Computed values

## CaPbEu<sub>2</sub>Se<sub>4</sub> (Pmmm, #47)
r2SCAN results
shear modulus: 30.7 GPa
Young's modulus (Y): 76 GPa

## BTO (C222<sub>1</sub>, #20)
HSE06 results
calculated minimum direct energy gap: 3.58 eV
measured: BaTiO3 (tetragonal, P4mm): smallest direct gap 3.13 eV (single crystal, 298 K, from k^2 extrapolation, optical absorption edge)

## KMoO<sub>3</sub> (Pm-3m, #221)
PBE results
density: 4.94 g cm⁻³
energy relative to the most stable decomposition products: 46 meV/atom
cohesive energy: 5.34 eV per atom
DOS at the Fermi level: 0.23 per eV per atom

## KCuFe2O4 (P21)
a learned potential, which relaxed it where DFT didn't results
MLIP-relaxed volume: 15.56 A^3/atom
MLIP formation energy of the MLIP-relaxed structure: -1.489 eV per atom
ΔE<sub>hull</sub> from MLFF-only structural relaxation: 75 meV/atom

## nickel sesquioxide (R-3c, #167)
r2SCAN results
net spin moment: 0.4 μ_B/atom

## Cd(OH)F·H<sub>2</sub>O (Cm, #8)
HSE06 results
calculated band-gap energy: 4.5 eV

## EuCdSi (P-6m2, #187)
r2SCAN results
density: 6.41 g cm⁻³
cohesive energy: 3.06 eV per atom
DOS at the Fermi level: 0.71 per eV per atom

## LiCu<sub>3</sub>BrCl<sub>3</sub> (R3m, #160)
HSE06 results
calculated minimum direct energy gap: 3.01 eV

## NiMnF<sub>6</sub> (Fm-3m, #225)
HSE06 results
E<sub>form</sub>: -2.4 eV per atom

## Hf<sub>3</sub>Ti<sub>2</sub>Pt<sub>3</sub>C (P4/mmm, #123)
r2SCAN results
net spin moment: 0.0 μ_B/atom

## normal spinel dilithium tetrachlorozincate
PBE results
E<sub>form</sub>: -1.6 eV per atom

## beryllium sulphate (Cc, #9)
HSE06 results
calculated band-gap energy: 8.9 eV

## ScVB<sub>4</sub> (Cmmm, #65)
PBE results
density: 4.18 g cm⁻³
energy relative to the most stable decomposition products: 47 meV/atom
cohesive energy: 6.50 eV per atom
DOS at the Fermi level: 0.14 per eV per atom

## n = 2 Ruddlesden–Popper Sr<sub>3</sub>Ti<sub>2</sub>O<sub>7</sub>
r2SCANh results
volume: 13 A^3/atom
measured: volume 12.92 Å³/atom (diffraction)

## Sr₂CrRuO₆ (I4/m, #87), double counting: following, kelvin: 600
PBEsol+DMFT at 600 K, paramagnetic results
paramagnetic DMFT band gap: 1.2 eV
maximum single-axis long-lived local moment of the paramagnetic phase from DMFT: 2.8 Bohr magnetons
maximum root-mean-square z component of the instantaneous local moment in DMFT: 3.01 Bohr magnetons

## LuCo<sub>4</sub>P<sub>3</sub> (P4/mmm, #123)
r2SCAN results
density: 8.51 g cm⁻³
cohesive energy: 4.94 eV per atom
DOS at the Fermi level: 0.52 per eV per atom

## perovskite-type RbNbO3 (Amm2)
r2SCAN+U results
calculated band-gap energy: 2.8 eV

## SrPbBr<sub>4</sub> (I4<sub>1</sub>/amd, #141)
HSE06 results
calculated minimum direct energy gap: 4.33 eV

## UAsN (P4/nmm, #129)
r2SCAN results
density: 9.79 g cm⁻³
cohesive energy: 5.68 eV per atom
DOS at the Fermi level: 0.84 per eV per atom

## LiFeVO<sub>4</sub> (Cmcm, #63)
r2SCAN+U results
maximum local magnetic moment: 3.42 Bohr magnetons
J<sub>s</sub>: 0.00 T
lowest energy among non-FM spin configurations, referenced to FM: -8 meV per magnetic atom

## Na<sub>2</sub>LaBiO<sub>4</sub> (C2, #5)
r2SCAN+rVV10 results
net spin moment: 0.0 μ_B/atom

## HgAu2Se2 (C2/c)
r2SCAN+rVV10 results
E<sub>form</sub>: -0.1 eV per atom

## MgZn<sub>2</sub>Se<sub>3</sub> (I-4m2, #119)
r2SCAN results
density: 4.54 g cm⁻³
energy relative to the most stable decomposition products: 14 meV/atom
cohesive energy: 3.08 eV per atom

## VWC2 (R3m)
r2SCAN results
density: 11.10 g cm⁻³
energy relative to the most stable decomposition products: 51 meV/atom
cohesive energy: 7.31 eV per atom